compound  symmetry  system  functional  theoretical band gap [eV]  measured
ferroelectric LiNbO3  R3c  -1.2% uniaxial strain along [0001]  HSE06 hybrid DFT  5.0  unstrained LiNbO3 (R3c): optical gap = 3.81 eV (optical absorption)
cubic CoIrZrMg  F-43m, #216  (110) plane strained biaxially by +3%  HSE12  0.0  -
hexagonal Sn2InNi3  P6/mmm, #191  +3% biaxial strain parallel to (0001), zero out-of-plane strain  DFT-LDA  0.0  -
monoclinic AlNaSe2  C2/c, #15  (001) plane strained biaxially by +0.8%  HSE06 hybrid DFT  3.6  -
monoclinic InMgAgS3  Cm, #8  -  HSE06 hybrid DFT  1.8  -
monoclinic C2H3AgClN  P21/m, #11  -  HSE06+D3(BJ)  4.5  -
Rb2SiH6  Fm-3m  on the lattice of Cs2SiH6  HSE06 hybrid DFT  2.9  -
CsK2Au3Bi2  R-3m  on the lattice of CsRb2Au3Bi2  HISS+SOC  1.4  -